At the r2SCAN+rVV10 level, trigonal LN (biaxial ε∥ = +0.5%, (0001) plane) shows a volume of 11 Å³ per atom. As measured, unstrained LiNbO3 (R3c) has a volume of 10.61 Å³/atom (293 K, diffraction).
According to vdW-DF-C09, HfNi4Au in F-43m has a volume of 13 Å³ per atom.
According to DFT (r2SCAN), Ti2RuSi2 in Immm (biaxial ε∥ = -0.8%, (001) plane) has a volume of 14 Å³ per atom.
According to DFT-PBEsol, LiBSe2 in I-42d (P = 4.5 GPa) has a volume of 16 Å³ per atom.
According to DFT (r2SCAN), Hf2ZrRh in P4/mmm (-0.8% strain applied along the [110] axis) has a volume of 20 Å³ per atom.
At the DFT-PBEsol level, ditantalum silicide in P-3m1 shows a volume of 17 Å³ per atom.
At the SOGGA level, Au8Sn in I4/mmm shows a volume of 17 Å³ per atom.
At the hybrid DFT (HSE06) level, Rb3LuCl6 in R-3 shows a volume of 36 Å³ per atom.
At the DFT-PBEsol level, Si5C in I-4m2 shows a volume of 16 Å³ per atom.
According to PET-OMAD-S+D3(BJ) (machine-learned potential), B8 barium monoxide has a volume of 20 Å³ per atom.
According to DFT (LDA), AsAt3 in R-3 (P = 3 GPa) has a volume of 34 Å³ per atom.
At the hybrid DFT (HSE06) level, Cs2GeCl5Br in I4mm (+1.6% strain applied along the [110] axis) shows a volume of 33 Å³ per atom.
According to DFT-PBEsol, TaNbVN3 in P3 has a volume of 10 Å³ per atom.
According to DFT (r2SCAN), Zn4HgS5 in R3m has a volume of 21 Å³ per atom.
At the HISS level, AlW3 in P4/mmm shows a volume of 15 Å³ per atom.
According to DFT-PBEsol, ZrCuSi2 in P4/nmm has a volume of 15 Å³ per atom.
According to PET-OMAD-S (machine-learned potential), Sn4S3Te in C2/m has a volume of 25 Å³ per atom.
According to DFT (r2SCAN), Al5P2AsSb2 in I-4m2 has a volume of 24 Å³ per atom.
At the PET-OMat-S (machine-learned potential) level, Cu2ZnSiS2Te2 in C2 shows a volume of 22 Å³ per atom.
According to DFT (LDA), Cs2SrPb2Se4 in C2/m (-1.5% biaxial strain in the (001) plane) has a volume of 33 Å³ per atom.
According to PET-OMAD-S (machine-learned potential), GaN in P42/mnm has a volume of 12 Å³ per atom. Experimentally, GaN (P63mc) has a volume of 11.52 Å³/atom (diffraction).
According to MACE-MPA-0 (machine-learned potential), CaAu2Ge2 in I4/mmm has a volume of 21 Å³ per atom. Experimentally, it has a volume of 20.08 Å³/atom (diffraction).
According to PET-OMat-S (machine-learned potential), W2Ru3Pt3 in P-6m2 has a volume of 15 Å³ per atom.
According to DFT (r2SCAN), PbSn4Te5 in R-3m has a volume of 33 Å³ per atom.
At the rVV10 level, diindium pentatelluride(I) shows a volume of 36 Å³ per atom. Experiment gives In2Te5 (C2/c) a volume of 35.19 Å³/atom (diffraction).
At the r2SCAN+rVV10 level, RuOF in P3m1 shows a volume of 12 Å³ per atom.
According to BEEF-vdW, Sn4S5Te3 in P3m1 (remark: doubtful: it relaxed to a cell whose proportions differ from the given one's by over 8%) has a volume of 29 Å³ per atom.
At the r2SCAN+SOC level, AgAl2AsSe2 in I-4m2 shows a volume of 24 Å³ per atom.
According to DFT (r2SCAN), Al3P2As in I-4m2 (+1.5% biaxial strain in the (001) plane) has a volume of 22 Å³ per atom.
According to DFT (LDA), YScAu2Ge2 in P3m1 has a volume of 19 Å³ per atom.
According to DFT-PBEsol, Sc3AlN4 in Pm-3m (at 15 GPa) has a volume of 10 Å³ per atom.
At the r2SCAN+SOC level, BaMg3La2 in P4/mmm shows a volume of 35 Å³ per atom.